Simulation summary

rock-salt RbF, r2SCAN-optimized structure by DD-r2SCANH with spin-orbit coupling => calculated band-gap energy 11.1 eV; vs lab value: band gap 10.3 eV
claudetite (As2O3) (P21/c) by PBE0 => calculated band-gap energy 6.1 eV; vs lab value: band gap 4.0 eV (monoclinic)